Simulation summary

HSE06+D3 run on MgSSe (R3m, rhombohedral) finished: calculated direct band gap = 1.44 eV, calculated density = 3.48 g/cm³, energy relative to competing phases = 214 meV per atom
HSE run on AlGaO3 (R3c, rhombohedral) finished: calculated direct band gap = 5.97 eV; vs lab value: AlGaO3 (alloy, R-3c): band gap = 6.45 eV (film, XPS energy-loss onset)
HSE run on OsSeTe (P2_13, cubic) finished: calculated direct band gap = 0.78 eV
HSE run on ordered HgTa0.5Nb0.5HS2 (P3m1, trigonal) finished: calculated direct band gap = 0.95 eV
HSE06+D3 run on OSSb2Se (P-1, triclinic) finished: calculated direct band gap = 1.58 eV, calculated fundamental gap including spin–orbit effects = 1.51 eV, calculated density = 5.70 g/cm³, energy relative to competing phases = 10 meV per atom
HSE run on AgAl2HgSbTe3 (Pmm2, orthorhombic) finished: calculated direct band gap = 0.71 eV
HSE run on AlLiS4Si (Pc, monoclinic) finished: calculated direct band gap = 4.71 eV
HSE run on F11Ga3N2O2 (P-1, triclinic) finished: calculated direct band gap = 5.16 eV
HSE run on pyrite-type F2Ni finished: calculated direct band gap = 5.94 eV; vs lab value: F2Ni (P42/mnm): band gap = 9.0 eV
r²SCAN+rVV10 run on Ba2SbBr (Fd-3m) finished: calculated direct band gap = 1.00 eV
HSE run on Ge5SeS4 (R3m) finished: calculated direct band gap = 1.01 eV
r²SCAN run on O6SnSrTi2 (Fm-3m, cubic) finished: calculated direct band gap = 1.79 eV
HSEsol run on ordered Mg0.5Zn0.5O (P-4m2, tetragonal) finished: calculated direct band gap = 3.66 eV, calculated density = 4.36 g/cm³, energy relative to competing phases = 78 meV per atom; vs lab value: Mg0.5Zn0.5O (alloy, P63mc): band gap = 4.5 eV (film)
HSE run on CaNb2O6 (Pbcn, orthorhombic) finished: calculated direct band gap = 5.43 eV, calculated fundamental gap including spin–orbit effects = 5.33 eV
HSEsol run on AlNd3S6 (Cmc2_1, orthorhombic) (remark: 4f levels left out) finished: calculated direct band gap = 2.85 eV, calculated fundamental gap including spin–orbit effects = 2.84 eV
HSE run on ordered Ga0.25Al0.75Sb (P-43m, cubic) finished: calculated direct band gap = 1.34 eV
HSE run on CaZnNI (Pbca) finished: calculated direct band gap = 3.30 eV
HSE run on BiKO6Ti2 (P4mm, tetragonal) finished: calculated direct band gap = 4.10 eV; vs lab value: K0.5Bi0.5TiO3 (alloy, P4mm): optical gap = 3.01 eV (ceramic, direct-gap Tauc plot, UV-visible Tauc plot)
HSE run on Ba2Sn (Pnma) finished: calculated direct band gap = 0.37 eV
r²SCANh run on Cd2O8Pb3 (P6_3mc, hexagonal) finished: calculated direct band gap = 1.13 eV, calculated density = 8.47 g/cm³, energy relative to competing phases = 40 meV per atom
HSE run on Be2Cl6Mg (Pna2_1, orthorhombic) finished: calculated direct band gap = 6.70 eV, calculated density = 2.21 g/cm³
HSE run on spinel CdIn2Se4 (Fd-3m, cubic) finished: calculated direct band gap = 1.28 eV; vs lab value: CdIn2Se4 (α, P-42m): smallest direct gap = 1.65 eV (thermoreflectance)
HSE run on monoclinic O6SbScSr2 finished: calculated direct band gap = 5.70 eV
HSE run on ordered Mg0.5Zn0.5Te (P-4m2, tetragonal) finished: calculated direct band gap = 2.55 eV